Simulation summary

- BeZnTe2 (I-42d): HSE06+D3 V/N 24.2 A^3/atom
- Ga2TeSe2 (I41md): DFT-r2SCAN V/N 29.2 A^3/atom [observed: volume = 28.26 Å³/atom (diffraction)]
- Cd5OS4 (I-4): r2SCAN+rVV10 V/N 22.9 A^3/atom
- SnCu2Tl2Te4 (Ibam): r2SCAN+rVV10 V/N 29.6 A^3/atom
- AsTeSe2 (P1): DFT-r2SCAN V/N 36.7 A^3/atom
- Ti4Zn2O (C2/m): DFT-PBEsol V/N 13.8 A^3/atom
- MnYSi (P4/nmm): DFT-r2SCAN V/N 19.3 A^3/atom
- Al3NiSc3Ge2 (P-62m): DFT-r2SCAN V/N 16.8 A^3/atom
- AgGaSeS (Cc): r2SCAN+rVV10 V/N 22.7 A^3/atom
- BeY2CaO5 (Pna21): DFT-r2SCAN V/N 11.2 A^3/atom
- SbP2O7 (P21/c): DFT-r2SCAN V/N 13.3 A^3/atom [observed: volume = 13.17 Å³/atom (diffraction)]
- Sc4TeS2 (Cmcm): r2SCAN+rVV10 V/N 20.2 A^3/atom
- Sc3AsSe2 (Immm): DFT-r2SCAN V/N 20.5 A^3/atom
- InCuCl4 (P-42c): r2SCAN+rVV10 V/N 25.1 A^3/atom
- Ba5Bi2O2 (Ima2): r2SCAN+rVV10 V/N 35.4 A^3/atom
- Pt4Mg3Sc (Pmma): DFT-r2SCAN V/N 16.1 A^3/atom
- Y3ThN4 (Cmmm): DFT-r2SCAN V/N 15.4 A^3/atom
- Mg2Ge3O8 (P4332): r2SCAN+rVV10 V/N 10.7 A^3/atom
- Sb4Se3 (R-3m): r2SCAN+rVV10 V/N 28.4 A^3/atom
- GaBaK (Cmcm): DFT-r2SCAN V/N 50.7 A^3/atom
- SnRb2O2 (P212121): HSEsol V/N 23.7 A^3/atom [observed: volume = 24.10 Å³/atom (diffraction)]
- Fe2ErGe2 (I4/mmm): DFT-r2SCAN V/N 16.4 A^3/atom
- Ba4Sn9Bi3 (P63/mmc): r2SCAN+rVV10 V/N 32.2 A^3/atom
- NiSc2 (Fd-3m): r2SCAN+rVV10 V/N 18.1 A^3/atom